Calculated properties

Q: What does r2SCAN give for Ca₅Mg₄N₆ in C2/m?
A: The formation energy is -0.91 eV/atom.

Q: What does r2SCAN give for M'-type YTaO₄?
A: The density is 7.53 g/cm³ and the cohesive energy is 7.47 eV/atom.
Measurements on YTaO4 (M' monoclinic, P2/c) find a density of 7.55 g/cm³ (lightly doped phosphor).

Q: What does r2SCAN+rVV10 give for the (20-1) surface of CuMg3AlTe5 in P21?
A: The surface energy is 0.44 J/m2.

Task: estimate the r2SCAN result for Ir₃PtGaGe₃ in Pm.
Answer: formation energy -0.40 eV/atom

Q: What does r2SCAN give for the (114) LaAsO₄ surface in I4₁/a?
A: The surface energy is 0.99 J/m2.

Task: estimate the HSE06 result for Mg₃Sc₆Zr₂Te₁₄Se₂ in R3m.
Answer: calculated band gap 0.80 eV

Q: What does r2SCAN give for Zr₃Pt₂CuIn₂Sb in I4̄m2?
A: The shear modulus is 65 GPa and the Young's modulus is 166 GPa.

Q: What does r2SCAN give for hcp Al in P6₃/mmc?
A: The mean surface energy of the equilibrium shape is 0.89 J/m², the share of the equilibrium shape on its main form of face is 37 %, the flatness of the equilibrium shape is 1, the elongation of the equilibrium shape is 1.03, the sphericity of the equilibrium shape is 0.93 and the formation energy of a 5 nm particle is 0.154 eV per atom.
Experimentally, Al (phase not stated) has a mean surface energy of 1.08 J/m² (at melting point).

Q: What does PBE0 give for Ac₂Mo₃O₁₂ in C2/c?
A: The band gap by PBE0 is 6.00 eV.

Task: estimate the HSE06 result for FeAlO3 in R-3.
Answer: volume 9.3 Å³/atom
In experiments on FeAlO3 (Pna21), the volume is 9.85 Å³/atom (298 K, diffraction).

Q: What does r2SCAN give for LiBa₂BiSe in P6₃/mmc?
A: The bulk modulus is 33 GPa.

Q: What does r2SCAN give for a neutral oxygen-site vacancy (V_O) in HfAs₂O₇ in C2 (O-rich limit)?
A: The formation energy is 2.55 eV.

Task: estimate the HSE06 result for SrCuZnGaS₄ in P3₁.
Answer: calculated band gap 2.76 eV

Q: What does r2SCAN give for Zr4BN in P-4m2?
A: The shear modulus is 55 GPa and the Young's modulus is 143 GPa.

Q: What does r2SCAN give for DyCo2B2 in I4/mmm?
A: The bulk modulus is 157 GPa.

Task: estimate the r2SCAN result for MgGa₂N₂ in P6₃/mmc.
Answer: shear modulus 112 GPa and Young's modulus 269 GPa

Q: What does a fit to the RPA's screening (on r2SCAN's bands) give for GaSn₂TaO₆ in R3?
A: The inverse range of the screening is 1.25 Å⁻¹.

Task: estimate the r2SCAN result for Ni₃In₂Sb in Cmcm.
Answer: bulk modulus 117 GPa

Task: estimate the PBEsol result for the (310) HfW₇ surface in Im3̄m.
Answer: surface energy 3.76 J/m2

Q: What does r2SCAN give for W2Ni9Pt in I4/mmm?
A: The formation energy is -0.07 eV/atom.

Q: What does r2SCAN give for ZnInGaSnN₄ in P4̄2₁m?
A: The shear modulus is 72 GPa and the Young's modulus is 188 GPa.

Q: What does HSE06 give for La₄Cu₃RhO₁₂ in P2₁/c?
A: The calculated band gap with spin-orbit coupling is 1.04 eV.

Task: estimate the r2SCAN+U result for VP₂O₇ in P1̄.
Answer: bulk modulus 31 GPa

Task: estimate the r2SCAN result for HfCuAu in P4/nmm.
Answer: density 14.49 g/cm³, energy above competing phases 102 meV/atom, cohesive energy 4.89 eV/atom and states at Fermi level 0.34 per eV per atom